Computed values

| Crystal | Symmetry | Case | Functional | Remark | Result | lab value |
|---|---|---|---|---|---|---|
| InNiZrLi | F-43m | Pt_Ni center, 1 in every 8 substituted | DFT (PBEsol) | - | computed widest DOS gap near the Fermi level EF 0.636 eV; computed gap between the highest occupied and lowest unoccupied levels 0.636 eV | - |
| Ni7Fe5Mn2 | P4/mmm | Ag_Ni center (site 2 of 4), 14.3% Ag-doped | PBEsol+DMFT | - | maximum dynamically screened moment of a d shell in the paramagnetic state 2.705 μB; instantaneous d-shell moment (maximum over sites) 3.096 μB | - |
| Ge3Si | Pmm2 | (010) surface, 6.5 Å film, hydrogen-capped | r2SCAN meta-GGA | - | E_vac − E_VBM 4.6 eV | - |
| Sn5MgTe6 | C2/m | - | r2SCAN meta-GGA | - | length of lattice vector a 7.728 Å; unit-cell parameter b 13.39 Å; unit-cell edge length c 7.743 Å; density ρ 6.084 g/cc; mean NN distance 3.086 Å; ∠(a, c) of the conventional cell 109.5 ° | - |
| Fe8Sn | I4/mmm | (001) surface, 7.1 Å film | DFT (PBEsol) | - | γ_surf 2.7 J/m² | - |
| Al2InTi3 | P4/mmm | - | PET-OMat-S (machine-learned potential) | - | atomic volume 17 Å³ per atom | - |
| Pt3SnSe8 | P-3m1 | - | SCAN+rVV10 | - | electronic density of states near the Fermi level (within about 0.4 eV) 0.122 states/eV per atom | - |
| WCs2Br6 | Fm-3m | (111) slab, 18.3 Å thick | r²SCAN+D3(BJ)-ATM | - | γ_surf 0.2 J/m² | - |
| GaSc2YN | P4/mmm | neutral B_i center, vs. pure elements, 30 atoms/cell | DFT-LDA | doubtful: it includes the strain energy of another functional's geometry | defect formation enthalpy ΔHf 0.3 eV | - |
| VO2 | I4/m | - | SevenNet-l3i5 (machine-learned potential) | doubtful: it relaxed to a cell whose proportions differ from the given one's by over 8% | atomic volume 13 Å³ per atom | VO2 (P21/c): volume = 9.84 Å³/atom (diffraction) |
| MnRhTe | - | (110) film, about 11 Å thick (on the ordered crystal's own axes) | HSE06 hybrid DFT | - | electronic density of states near the Fermi level (within about 0.2 eV) 0.357 states/eV per atom; electron spin polarization in an energy window around EF 56.97 %; max. atomic spin moment ms 4.365 μB | - |
| CuNi3 | P4/mmm | (110) slab, 7.0 Å thick | r2SCAN meta-GGA | - | mean NN distance 2.414 Å; film thickness measured between the outermost atomic centers 5.295 Å; minimum interatomic distance 2.379 Å | - |
| GaNa3I4 | I4/mmm | (100) slab, 16.0 Å thick | DFT (PBEsol) | - | E_vac − E_VBM 4.7 eV | - |
| ordered Mg2Sn0.5Ge0.5O4 | Cm | - | r2SCAN meta-GGA | - | formation energy per atom -2.5 eV/atom | - |
| Al2C | P-3m1 | Pb_Al center, 1 in every 18 substituted | r²SCAN+rVV10 | - | electronic density of states near the Fermi level (within about 0.4 eV) 0.131 states/eV per atom | - |
| BiIrS | Pca2_1 | Pb_Bi center, 1 in every 8 substituted | DFT-LDA | doubtful: it includes the strain energy of another functional's geometry | substitution energy 0.6 eV | - |